CuInS2 (copper indium sulfide) (P3m1) by DFT (r2SCAN) → bulk modulus B_0 82 GPa; vs experiment: CuInS2 (I-42d): bulk modulus = 75 GPa
Ca2CrRe2O12 (calcium chromium rhenium oxide) (Pbcn) by DFT (r2SCAN) → bulk modulus B_0 11 GPa
BeSb2 (beryllium antimonide) (P41212) by DFT (r2SCAN) → bulk modulus B_0 51 GPa
Sc7Zn3B10 (Amm2) by DFT (r2SCAN) → bulk modulus B_0 138 GPa
HgZnSnTe4 (mercury zinc tin telluride) (P-421m) by r2SCAN+rVV10 → bulk modulus B_0 30 GPa
intermetallic Ba2Ag3InSn4 (P-4m2) by DFT (r2SCAN) → bulk modulus B_0 53 GPa
Hf6BC5 (C2/m) by DFT (r2SCAN) → bulk modulus B_0 231 GPa
Li3Cr(PO4)2 (C2/m) by r2SCAN+U → bulk modulus B_0 106 GPa
La6AgIn3Te14 (P3) by DFT (r2SCAN) → bulk modulus B_0 34 GPa
Ga4Hf5O16 (gallium hafnium oxide) (C2/m) by DFT (r2SCAN) → bulk modulus B_0 182 GPa
CaNd6Sc7Te14 (calcium neodymium scandium telluride) (R-3) by DFT (r2SCAN) → bulk modulus B_0 59 GPa
As2SeS2 (P21) by r2SCAN+rVV10 → bulk modulus B_0 19 GPa
Sr3ON4 (I4/mmm) by r2SCAN+rVV10 → bulk modulus B_0 78 GPa
CsCuTe2SeS (P212121) by DFT (r2SCAN) → bulk modulus B_0 14 GPa
MgTi3Ta2N6 (magnesium titanium tantalum nitride) (C2/m) by DFT (PBEsol) → bulk modulus B_0 295 GPa
Zr3Ti2MoN (zirconium titanium molybdenum nitride) (Fd-3m) by DFT (r2SCAN) → bulk modulus B_0 152 GPa
CuBe4Al (F-43m) by DFT (r2SCAN) → bulk modulus B_0 132 GPa
Ag2CdSiTe4 (Pmn21) by DFT (r2SCAN) → bulk modulus B_0 43 GPa
GaGe2Si4As (R3m) by DFT (r2SCAN) → bulk modulus B_0 84 GPa
HfAl4C4 (hafnium aluminum carbide) (R3m) by DFT (r2SCAN) → bulk modulus B_0 186 GPa
CuPt2TiO7 (P-1) by r2SCAN+U → bulk modulus B_0 184 GPa
β′-LiNiPO4 by r2SCAN+U → bulk modulus B_0 134 GPa; vs experiment: LiNiPO4 (Pnma): bulk modulus = 94 GPa (powder, synchrotron XRD in a diamond anvil cell to 39.7 GPa)
Te8S (C2) by r2SCAN+rVV10 → bulk modulus B_0 22 GPa
Na4PoO5 (P-1) by DFT (r2SCAN) → bulk modulus B_0 61 GPa
Ti2V4O9 (P-3c1) by r2SCAN+U → bulk modulus B_0 209 GPa
Li2Mg3Ge2Te6 (R-3m) by r2SCAN+rVV10 → bulk modulus B_0 47 GPa
Mg3VO4 (magnesium vanadium oxide) (Pm-3m) by r2SCAN+U → bulk modulus B_0 172 GPa
La4Se4I (I4/m) by DFT (r2SCAN) → bulk modulus B_0 49 GPa
IrOs2Te6 (iridium osmium telluride) (Pbca) by DFT (r2SCAN) → bulk modulus B_0 132 GPa
Lu3YC3 (lutetium yttrium carbide) (R3c) by DFT (r2SCAN) → bulk modulus B_0 96 GPa
CuBe7Al (I41md) by DFT (r2SCAN) → bulk modulus B_0 128 GPa
KBaTiNbO6 (R3m) by DFT (r2SCAN) → bulk modulus B_0 117 GPa